Calculated properties

formula	symmetry	system	experimental value	theory	remark	result
Ge3 S1 Se1 Te1 (11-20) surface	P3m1	6.0 Å thick	-	GGA-PBE	doubtful: it includes the strain energy of another functional's geometry	surface energy per unit area 0.28 J m⁻²
Li2TaNbO6	R3	Zn substituting for Li (site 1 of 2), 1 in 8	-	GGA-PBE	-	substitution energy 3.10 eV
C3 Nb1 Ta1 V1	P3m1	neutral tantalum-on-niobium antisite (Ta<sub>Nb</sub>), 24-atom supercell, referenced to the pure elements	-	PET-OMAD-S (machine-learned potential)	-	defect formation energy -0.16 eV
Mo1 S4 V1	P-6m2	bromine at the sulfur position (Br<sub>S</sub>) (next to 3 V), substitution level 1/16	-	PBE+D3(BJ)	-	density of states within about 0.4 eV of the Fermi energy 0.309 states/eV per atom; total magnetic moment per cell 0.002 Bohr magnetons; largest atomic spin magnetic moment 0.001 Bohr magnetons
S5 Se1 Sn2 Ta1	Cm	2D form, 2-layer slab	-	r²SCAN+rVV10	-	density of states within about 0.2 eV of the Fermi energy 0.195 states/eV per atom
Al3 As4 In3 P1 Sb1	Cm	-	-	BLYP	doubtful: it includes the strain energy of another functional's geometry	mixing enthalpy with respect to Cm In<sub>6</sub>SbAs<sub>4</sub>P and Cm Al<sub>6</sub>SbAs<sub>4</sub>P 8.584 meV/atom
M'-YTaO4	P2/c	-	formation enthalpy = -2067 kJ/mol (M' monoclinic, powder, 298 K, oxide melt solution calorimetry with literature oxide enthalpies)	WC	doubtful: it includes the strain energy of another functional's geometry	formation energy -3.34 eV per atom
ThCu2Si2	I4/mmm	neutral Cu-on-Si antisite, 25-atom cell, from the pure elements	-	AM05	doubtful: it includes the strain energy of another functional's geometry	defect formation energy 0.92 eV
karrooite (MgTi<sub>2</sub>O<sub>5</sub>)	-	(001) surface plane, 15.2 Å thick	-	GGA-PBEsol	-	E<sub>vac</sub> − E<sub>VBM</sub> 6.27 eV
Co1 Cu1 La1 Si2	I-4m2	zinc at the cobalt position (Zn<sub>Co</sub>), substitution level 1/5	-	LDA	-	density of states within about 0.4 eV of the Fermi energy 0.625 states/eV per atom; total magnetic moment per cell 0.000 Bohr magnetons; largest atomic spin magnetic moment 0.000 Bohr magnetons
α-LiAlO2	R-3m	(11-20) surface, 7.1 Å film	-	rigid-ion Morse (force field)	-	surface energy per unit area 2.67 J m⁻²
ordered Ga<sub>0.5</sub>Al<sub>0.5</sub>P	P3m1	-	-	PET-OMAD-S+D3(BJ) (machine-learned potential)	-	average volume per atom 19.8 A^3/atom
Pt1 S4 Sn1	P2/m	-	-	MACE-MPA-0+D3(BJ) (machine-learned potential)	-	VRH shear modulus G 28.48 GPa; Young's modulus (Voigt–Reuss–Hill average) 72.11 GPa; isotropic Poisson ratio (VRH) 0.266
Al2 Co1	P-3m1	-	-	r²SCAN	-	density of states within about 0.2 eV of the Fermi energy 0.449 states/eV per atom; avg. Fermi velocity v<sub>F</sub> 5.414 10⁵ m/s; spin polarization ratio near the Fermi energy -22.81 %; largest atomic spin magnetic moment 0.993 Bohr magnetons
Se1 Te1 W1	Pnma	2D form, thickness 1 layer	-	PBE+D3(BJ)	-	E<sub>vac</sub> − E<sub>VBM</sub> 4.76 eV
Cr1 Nb1 P1 (001) surface	Pnma	3.7 Å thick	-	PBE+rVV10L	-	magnetic moment per atom 0.22 Bohr magnetons per atom